First-principles data

Task: estimate the rev-vdW-DF2 result for fluorite-type LaH2 (remark: without LO-TO splitting).
Answer: highest optical phonon frequency at Γ 965 1/cm

Q: What does PET-OMAD-S (machine-learned potential) give for cubic Rb2S?
A: The average volume per atom is 37.6 Å^3/atom.
In the lab, it shows a volume of 37.31 Å³/atom (diffraction).

Q: What does r2SCAN give for Sc2InAl3Cu3O12 in Cm?
A: The net magnetization is 0.14 μB per atom.

Q: What does PBE give for NaLaZr2O6 in P4/mmm (P = 4 GPa)?
A: The a is 4.074 angstrom, the length of lattice vector c is 8.318 angstrom, the density is 5.297 g/cm³, the mean NN distance is 2.209 angstrom, the shortest La–X distance (X in the first shell) is 2.723 angstrom and the maximum first-shell bond length around lanthanum is 2.881 angstrom.

Task: estimate the PBE+D3(BJ) result for simple cubic Sb.
Answer: density 7.018 g/cm³, mean NN distance 3.066 angstrom, a 3.066 angstrom and minimum Sb–neighbor distance d_min 3.066 angstrom
Measurements on it find a = 3.16 Å (diffraction). Measurements on Sb (R-3m) find a density of 6.691 g/cm³ (at STP).

Task: estimate the WC result for CaZn3S4 in Amm2.
Answer: calculated direct band gap 1.838 eV

Task: estimate the PBE result for L10 NiCu.
Answer: average volume per atom 11.3 Å^3/atom

Task: estimate the PBEsol result for β-quartz SiO2.
Answer: calculated direct band gap 6.737 eV
In the lab, SiO2 (P42/mnm) shows an optical gap of 8.75 eV (single crystal, 290 K, optical absorption threshold).

Task: estimate the PBEsol result for Ga4AsN3 in P-43m.
Answer: G_Hill 72.36 GPa, E_VRH 184.5 GPa, c11 200.9 GPa, c12 104.7 GPa and c44 95.14 GPa

Q: What does rSCAN give for Pb4C3Ge in P-4m2 (remark: doubtful: it includes the strain energy of another functional's geometry)?
A: The E_form is 1.20 eV atom⁻¹.

Q: What does PET-OMat-S (machine-learned potential) give for TiAl3 in I4/mmm (with the lattice vectors of ZrAl3)?
A: The incompressibility is 69 GPa.
In the lab, unstrained TiAl3 (tI8, I4/mmm) shows a bulk modulus of 105.6 GPa (polycrystal, average of single-crystal constants).

Task: estimate the LDA result for ordered Si0.5Ge0.125Sn0.375 in P2.
Answer: electronic DOS in a window of about ±0.2 eV centered on the Fermi energy 0.023 states/eV per atom, G_Hill 44.08 GPa, E_VRH 109.1 GPa, Poisson's ratio (Voigt–Reuss–Hill average) 0.237, empirically predicted hardness H_V 6.657 GPa and longitudinal sound velocity v_l (polycrystalline) 5.270 km s⁻¹